First-principles data

K₂Li₈TaNbO₁₀ (space group P1, no. 1) was studied in mBJ (remark: doubtful), where its hole mass (harmonic mean over directions) equals 3.008 m_e.
The point defect Fe_Pt in vacancy-ordered double perovskite cesium platinum iodide (1 out of 4) was studied in r²SCAN+rVV10 (remark: doubtful: it includes the strain energy of another functional's geometry), where its substitution energy equals 0.25 eV.
Ta2NbVO10 (space group Pm) was studied in GGA-PBEsol (remark: doubtful: the cell isn't fully relaxed), where its formation energy equals -2.62 eV/atom.
Within PW91, the (112̄0) facet of InAlPSb (space group R3m, no. 160) (10.8 Å thick) is found to have an ionization energy of 4.92 eV.
A thin film exposing the (101) face of hafnium oxide (approximately 9 Å thick) was studied in GGA-PBEsol, where its electron affinity equals 2.61 eV.
A neutral Nb vacancy in Li2TaNbO6 (space group R3) (40-atom cell, from the pure elements) was studied in GGA-PBE, where its formation energy equals 17.04 eV.
The (112̄0) facet of dibarium nitride (space group R3̄m, no. 166) (7.9 Å thick) was studied in GGA-PBEsol, where its mean distance to the nearest neighbour equals 2.500 Å, its distance between the film's outermost nuclei equals 6.362 Å and its shortest distance between two atoms equals 2.485 Å.
YLuSi₂O₇ (space group C2, no. 5) was studied in HSE06@PBE, where its calculated widest gap near the Fermi level equals 6.664 eV and its calculated gap between filled and empty levels equals 6.664 eV.
In the lab, bulk GaPO4 (P3121) shows a band gap of 7.1 eV. The (100) facet of gallium phosphate (space group I4̄, no. 82) (4.9 Å thick) was studied in WC, where its calculated band gap equals 3.06 eV.
The (100) surface of PtNiGeSi (space group Pmn21) (3.5 Å film) was studied in GGA-PBEsol, where its density of states within about 0.2 eV of the Fermi level equals 0.662 states/eV per atom.
Within GGA-PBE, the neutral point defect Ga_In (next to 4 As) in In₃GaAs₂Sb₂ (space group P4̄m2, no. 115) (supercell of 32 atoms) is found to have a mean outward shift of the defect site's first shell of neighbours of -0.134 Å and a largest shift of a host atom of 0.135 Å.
Within SevenNet-0 (machine-learned potential), the (001) facet of lithium nitride hydride (space group I4₁/a, no. 88) (7.4 Å thick) is found to have a surface energy of 0.69 J/m2.